Calculated properties

Within MACE-MPA-0 (machine-learned potential), IrCu (P4/mmm) is found to have a second-order elastic constant C44 of 110.7 GPa, a Poisson's ratio νH in the Hill approximation of 0.363, a polycrystalline longitudinal elastic wave velocity vl of 4.369 km/s, a polycrystalline shear wave velocity of 2.027 km/s and a Debye temperature (elastic) of 286.8 K.
HfSnS2Se2 (P3m1) was studied in rVV10, where its frequency of the lowest Γ-point optical mode (negative values denote imaginary frequencies) equals 19.23 1/cm.
Within PBE+U, ScMn2F8 (I-42m) is found to have a highest spin magnetic moment among all atomic sites of 4.340 μ_B.
Within rigid-ion Morse (force field), tetragonal perovskite BaTiO3 (+1% biaxial strain parallel to (001)) (remark: doubtful) is found to have a ΔE vs. the undeformed cell of 1.594 meV per atom and a mean biaxial stress (tension positive) of 1.982 GPa.
Within DFT-r2SCAN, Mg3Sb2 (P-3m1) is found to have a ρ of 4.014 g cm⁻³, an avg. NN distance rNN of 2.879 Å, a lattice constant a of 4.568 Å, a cell length c of 7.244 Å and an average distance from the Sb site to its 7 nearest neighbors of 2.962 Å. Measurements on it find a density of 4.09 g/cm³ and a = 4.564, c = 7.231 Å (polycrystal, powder X-ray diffraction).
InGaPAs (P3m1) was studied in MACE-MPA-0 (machine-learned potential), where its frequency of the lowest Γ-point optical mode (negative values denote imaginary frequencies) equals 59.07 1/cm.
Within DFT-PBE, a 2D sheet of GaAlTe2 (under an in-plane biaxial strain of +0.8%) is found to have a calculated VBM–CBM gap of 1.87 eV.
Within DFT-r2SCAN, B19 MoIr (Pmma) is found to have a longest Mo–neighbour distance in the first coordination sphere of 2.800 Å.
SrVO2Se (P4/mmm) was studied in PET-OMat-S (machine-learned potential), where its modulus of rigidity (Hill average) equals 42.91 GPa, its E_Hill equals 112.1 GPa, its second-order elastic constant C11 equals 178.8 GPa, its second-order elastic constant C12 equals 159.5 GPa, its second-order elastic constant C13 equals 25.00 GPa and its second-order elastic constant C33 equals 145.8 GPa.
BiSbSe3 (R3m) (+1% biaxial strain in the (0001) plane) was studied in PBE+D3(BJ), where its calculated VBM–CBM gap equals 0.00 eV.
In (R-3m) was studied in DFT-PBE (remark: doubtful: it relaxed to a cell whose proportions differ from the given one's by over 8%), where its DOS near EF (about ±0.4 eV) equals 0.461 states/eV per atom and its frequency of the highest optical mode at Γ in the computed cell equals 118.0 1/cm.
W4S7Se (Pm) (-2.4% biaxial strain parallel to (001)) was studied in HSE06@PBE, where its calculated VBM–CBM gap equals 1.38 eV.